| compound | space group | case | lab value | method | result |
|---|---|---|---|---|---|
| CsKCr₄As₄ | C2/m | under 3 GPa | - | PET-OMat-S (machine-learned potential) | cell volume per atom 19.9 Å3/atom |
| AlB₃P₄ | Pmm2 | under 1 GPa | - | PBE+D3(BJ) | a 3.329 Å; unit-cell parameter b 6.551 Å; lattice parameter c 5.965 Å; ρ_calc 2.340 g cm⁻³; avg. NN distance rNN 1.906 Å; d_avg (P site to first-shell neighbours) 1.907 Å |
| SnSi₄Ge₅ | R3m | (10-10) in-plane biaxial strain of -0.5% | - | PBEsol | cell volume per atom 22.4 Å3/atom |
| double perovskite Ba₂NiWO₆ | - | - | volume = 13.12 Å³/atom (diffraction) | PBEsol | cell volume per atom 12.8 Å3/atom |
| WReTe₄ | P-6m2 | under 1.5 GPa | - | r2SCAN+rVV10 | density of electronic states g(E) within roughly 0.2 eV on either side of the Fermi level 0.505 states/eV per atom |
| BaSrZr₂O₆ | Amm2 | - | - | PBEsol | a 8.297 Å; unit-cell parameter b 5.870 Å; lattice parameter c 5.883 Å; ρ_calc 5.835 g cm⁻³; avg. NN distance rNN 2.208 Å |
| La₂CdGe | Amm2 | - | - | PBE | formation energy per atom -0.54 eV/atom |
| TiTa2NbC4 | R3m | +2% biaxial strain in the (0001) plane, other dimensions held | - | PBEsol | computed bandgap 0.00 eV |
| K₄NaCl₅ | I4/m | under 4 GPa | - | PBE | ΔV/V0 -14.46 % |
| Zn₂SSe | P3m1 | uniaxial [0001] strain of -2.25% | - | Stillinger-Weber (force field) | energy relative to the unstrained structure 3.798 meV/atom; uniaxial normal stress (compression negative) -2.501 GPa |
| Mg₂SiO₄ | P-3m1 | - | Mg2SiO4 (Pnma): formation enthalpy = -2174 kJ/mol (298 K) | MACE-MPA-0 (machine-learned potential) | formation energy per atom -2.90 eV/atom |
| ZrMoS₄ | P-6m2 | uniaxial [11-20] strain of +0.75% | - | PBE+D3(BJ) | energy relative to the unstrained structure 0.376 meV/atom; uniaxial normal stress (compression negative) 0.961 GPa |